DFT results

Within DFT-PBEsol, Bi2 In4 Li2 S3 Se1 (#5) is found to have a polycrystalline shear modulus in the Voigt-Reuss-Hill approximation of 13.34 GPa, a Young's modulus (Voigt–Reuss–Hill average) of 35.39 GPa, a maximum zone-centre vibrational frequency of the computational cell of 373.4 1/cm, a mixing energy relative to LiIn₂BiSe₂ and LiIn₂BiS₂ in the I4̄m2 structure of 0.295 meV/atom, a Poisson's ratio (Voigt–Reuss–Hill average) of 0.327 and a vL (polycrystal) of 3.099 km/s.

A (001) slab of Au5 Cu6 Pt1 (#71) (slab thickness = 5.9 Å) was studied in hybrid DFT (HSE06), where its theoretical band gap equals 0.00 eV.

A (112̄0) slab of N1 Sc2 Sn1 (#194) (slab thickness = 8.2 Å) was studied in hybrid DFT (HSE06), where its N(E) within ~0.2 eV of EF equals 0.474 states/eV per atom.

The (010) surface of RaMg2S3 (Immm) (13.0 Å film) was studied in HISS, where its theoretical minimum direct band gap equals 3.467 eV.

A (100)-oriented slab of N2 Sr1 Ti1 (thickness of about 10 Å, with substitution of the outermost Ti by Zr) was studied in HISS+SOC, where its ionization potential equals 3.59 eV.

A (112̄0) slab of C2 S1 Si1 Ti4 (#187) (slab thickness = 6.2 Å) was studied in HSEsol (remark: doubtful: it includes the strain energy of another functional's geometry), where its surface energy σ equals 2.64 J/m².

Within DFT-PBEsol, Pb substituting for Si (site 1 of 3) in Y2Ir3Si5 (C2/c) (1 in 20) (remark: doubtful: two programs disagree under PBEsol) is found to have an energy of substitution of 2.91 eV.

As measured, As2Te3 (C2/m) has a = 14.337, b = 4.015, c = 9.887 Å (powder diffraction, on the paper's own axes). alpha-As2Te3 (C2/m) was studied in r2SCAN+rVV10, where its lattice parameter along the a axis equals 14.65 Å, its unit cell dimension b equals 4.019 Å and its c-axis lattice parameter equals 9.999 Å.

Within hybrid DFT (HSE06), a (001) slab of F6 Pb2 Sr1 (#71) (slab thickness = 12.4 Å) is found to have a theoretical minimum direct band gap of 6.071 eV.

Within hybrid DFT (HSE06), oxygen-site phosphorus (P_{O}) (next to 4 Sc) in O2 Sc1 (#12) (site fraction 1/16) is found to have an energy of substitution of 4.94 eV.

Within hybrid DFT (HSE06), nitrogen-site boron (B_{N}) in C4 Hf3 N2 Zr3 (#164) (site fraction 1/6) is found to have a N(E) within ~0.4 eV of EF of 0.135 states/eV per atom.

Within MACE-MPA-0 (machine-learned potential), a (112̄0) slab of Ag1 C2 Ga1 V4 (#187) (slab thickness = 4.3 Å) is found to have a surface energy σ of 2.42 J/m².